First-principles data

ScRh$_4$Al$_3$ intermetallic (P4/mmm, no. 123)
functional: DFT-r2SCAN
elastic shear modulus: 97.4 GPa
Young's modulus of elasticity: 251 GPa
Poisson's coefficient ν: 0.29
crystallographic density D$_x$: 7.98 g cm⁻³
K: 196 GPa
A^U: 0.09

MoCrIr2 (Pmm2)
functional: DFT-r2SCAN
cell volume per atom: 14.2 Å³ per atom

copper zinc germanide Cu$_3$ZnGe (R$\bar{3}$m, no. 166)
functional: DFT-r2SCAN
absorption cross section per unit volume of a small sphere in water from 400 to 700 nm: 15 μm²/μm³
absorption cross section per unit volume of a small sphere in water from 700 to 1350 nm: 2.2 μm²/μm³

Y2Ag7 (Cmcm)
functional: DFT-r2SCAN
hyperbolic bandwidth: 0.00 eV
mean imaginary dielectric constant ε₂ due to interband transitions at wavelengths of 800 to 2500 nm: 44

bcc Fe
functional: DFT-r2SCAN
site-projected magnetic moment of Fe: 2.81 μB
expt.: ordered moment = 2.2 μB (for Fe, neutron scattering)

strontium copper antimonide SrCu$_4$Sb$_2$ (P4$_2$/mnm, no. 136)
functional: DFT-r2SCAN
Sr 4d PDOS at E$_F$ (states/eV/Sr atom): 0.19
Cu 3d PDOS at E$_F$ (states/eV/Cu atom): 0.10
Sb 5s PDOS at E$_F$ (states/eV/Sb atom): 0.052
Sb 5p PDOS at E$_F$ (states/eV/Sb atom): 0.33

Ge1 Ni1 O1 Po1 (P4/nmm, no. 129)
functional: DFT-HSE06
largest magnitude of the magnetisation integrated over one Ni-centred atomic sphere: 0.48 μB

silver aluminum iodide AgAlI$_4$ (I$\bar{4}$, no. 82)
functional: r2SCAN+rVV10
calculated direct band gap with SOC: 3.26 eV

C6H15N3O10P2 (P21)
functional: r2SCAN+rVV10 shifted to the HSE06 gap
refractive index in the long-wavelength limit: 1.60
electronic part of the relative permittivity (ε$_{el}$): 2.55
real refractive index (589 nm): 1.61
long-wavelength refractive-index anisotropy: 0.151
optical birefringence at 589 nm: 0.161
V-number: 55

Cl2 Eu7 H12 (P$\bar{6}$, no. 174)
functional: r2SCAN shifted to the HSE06 gap
n$_{⊥c}$ (λ = 589 nm): 2.72
index of refraction along c at a wavelength of 589 nm: 2.67

strontium bismuth telluride Sr$_8$Bi$_5$Te (I$\bar{4}$, no. 82)
functional: r2SCAN+rVV10
bismuth 6s occupation number per atom: 1.8
bismuth 6s band centre (filled states only, Fermi level at zero): -9.65 eV
bismuth 6p occupation number per atom: 4.8
bismuth 6p band centre (filled states only, Fermi level at zero): -1.02 eV
tellurium 5s occupation number per atom: 1.9
tellurium 5s band centre (filled states only, Fermi level at zero): -10.89 eV

CuCr2PuO8 (Cmmm)
functional: r2SCAN+U
plasma energy: 0.96 eV
RMS Fermi velocity: 1.03 ×10⁵ m/s
product of electrical resistivity ρ and carrier mean free path λ: 60.0 ×10⁻¹⁶ Ω m²
min. plasma freq.: 0.78 eV
maximum plasma frequency: 1.20 eV
resistivity–mean free path product along the best axis: 41.5 ×10⁻¹⁶ Ω m²

RuIrGaSi (F-43m)
functional: DFT-r2SCAN
wavelength of the reflectance dip: 540 nm
dip reflectance: 42 %

protoenstatite (MgSiO$_3$)
functional: r2SCAN shifted to the HSE06 gap
refractive index along the a axis at 589 nm: 1.63
refractive index along the b axis at 589 nm: 1.62
index of refraction along c at a wavelength of 589 nm: 1.62
expt.: MgSiO3 (clinoenstatite): refractive index = 1.654 (at 589 nm, single value for biaxial crystal); MgSiO3 (enstatite): refractive index = 1.65 (approximate average index)

TaIrZn intermetallic (P$\bar{6}$2m, no. 189), 193Ir Mössbauer parameters
functional: DFT-r2SCAN
average Mössbauer isomer shift (IS) referenced to iridium metal: 0.81 mm/s

Sr$_3$Rh$_4$Cu$_2$ intermetallic (C2/m, no. 12)
functional: DFT-r2SCAN
second-order elastic constant C$_{44}$: 41.2 GPa
second-order elastic constant C$_{55}$: 22.2 GPa
second-order elastic constant C$_{66}$: 20.1 GPa
second-order elastic constant C$_{15}$: -13.7 GPa
second-order elastic constant C$_{25}$: 12.6 GPa
second-order elastic constant C$_{35}$: 18.4 GPa

Cs2MnVSe4 (Fddd)
functional: r2SCAN+rVV10
distance between the nearest vanadium and selenium atoms: 2.34 angstrom
distance between the nearest manganese and selenium atoms: 2.49 angstrom
distance between the nearest cesium and selenium atoms: 3.61 angstrom

CuMnF6 (P-1)
functional: r2SCAN+U
⟨V$_{Bader}$⟩(Cu): 8.6 Å^3
⟨V$_{Bader}$⟩(Mn): 6.2 Å^3
⟨V$_{Bader}$⟩(F): 12.9 Å^3

RbAgHfTeSeS (P21/m)
functional: r2SCAN+rVV10
rubidium 4p occupation number per atom: 6.0
rubidium 4p band centre (filled states only, Fermi level at zero): -12.11 eV
silver 4d occupation number per atom: 9.8
silver 4d band centre (filled states only, Fermi level at zero): -5.08 eV
hafnium 5d occupation number per atom: 2.7
tellurium 5s occupation number per atom: 1.8

ordered Ta$_{0.5}$Nb$_{0.5}$Cr$_2$ (F$\bar{4}$3m, no. 216)
functional: DFT-r2SCAN
unscreened intraband plasma energy: 4.11 eV
energy of the lowest plasmon mode: 10.47 eV
solar absorptance of an opaque sample: 38 %
daylight transmittance of a 10 nm film: 8 %
mean imaginary dielectric constant ε₂ due to interband transitions at wavelengths of 800 to 2500 nm: 33

yttrium americium nitride YAm$_4$N$_5$ (I4/m, no. 87)
functional: DFT-r2SCAN
main component V$_{zz}$ of the EFG tensor at Y: 0.55 ×10²¹ V/m²
Y-site field-gradient asymmetry parameter: 0.00

magnesium vanadium oxide MgV$_4$O$_{10}$ (P$\bar{1}$, no. 2)
functional: DFT-HSE06
calculated band gap: 2.58 eV

tetragonal HoRu2Si2 (No. 139)
functional: DFT-r2SCAN
ε$_2$^inter(3 eV): 10
ε$_2$^inter(5 eV): 8.7

La5Ge2Sb2 (Cmce)
functional: r2SCAN+rVV10
cell volume per atom: 31.1 Å³ per atom